DFT results

Ge₂ZnS₂Te (P3m1, No. 156), on the lattice of Ge2SnS2Te
functional: GGA-PBEsol
remark: without LO-TO splitting
top zone-centre optical mode: 259 cm^-1

CuNiTe (F-43m, No. 216)
functional: PET-OMat-S (machine-learned potential)
Voigt–Reuss–Hill shear modulus: 17.66 GPa
E_Hill: 50.11 GPa
elastic modulus C11: 118.7 GPa
elastic modulus C12: 95.20 GPa
elastic modulus C44: 23.21 GPa
Poisson's ratio ν_H in the Hill approximation: 0.419

ScGaInP₃ (P6₃mc, No. 186)
functional: PET-MAD-S 1.6 (machine-learned potential)
E_f: -0.6 eV/atom

2H-Ag
functional: DFT-LDA
atomic volume: 16 Å³/atom
expt.: volume 17.81 Å³/atom (diffraction)

Co₅AlTa₂ (C222, No. 21), -1.2% uniaxial strain along [100]
functional: MACE-MPA-0 (machine-learned potential)
remark: without LO-TO splitting
top zone-centre optical mode: 324 cm^-1

HfSn3S3Se5 (P3m1)
functional: rVV10
E_f: -0.6 eV/atom

AuAgO₂ (Cmcm, No. 63)
functional: SevenNet-0 (machine-learned potential)
remark: without LO-TO splitting
top zone-centre optical mode: 494 cm^-1

Zr₂HfS₄Se₂ (P-3m1, No. 164)
functional: HSE06+D3(BJ)
E_f: -1.8 eV/atom

Zr₂N₂Te (P6₃/mmc, No. 194), +2% biaxial strain in the (0001) plane, other dimensions held
functional: GGA-PBEsol
lowest zone-centre optic mode frequency (negative when imaginary): 65.20 cm^-1

Rh₂Re (Cmcm, No. 63), -2% biaxial strain in the (010) plane
functional: BEEF-vdW
atomic volume: 14 Å³/atom

Al₂GaZnIn (I4mm, No. 107)
functional: r2SCAN meta-GGA
phonon resistivity ρ_ph perpendicular to c at T = 300 K: 11.36 micro-ohm cm
c-axis electron-phonon resistivity at 300 K: 20.53 micro-ohm cm
electron-phonon coupling strength λ: 0.648
mean free path l_e of conduction electrons at 300 K: 8.864 nm

MoWN (Imma, No. 74)
functional: r2SCAN meta-GGA
atomic volume: 12 Å³/atom

NbCu2 (I4/mmm)
functional: GGA-PBEsol
bulk modulus B_0: 175 GPa

GaAgZr₆ (Pm-3, No. 200)
functional: r2SCAN meta-GGA
atomic volume: 21 Å³/atom

K₄H₂O₂BrCl (Pm, No. 6)
functional: EV93
average ε_∞: 2.301
n_avg (long-wavelength limit, mean over directions): 1.517

ZrSc₃Sb₂ (P-4m2, No. 115)
functional: r2SCAN meta-GGA
bulk resistivity at room temperature: 48 micro-ohm cm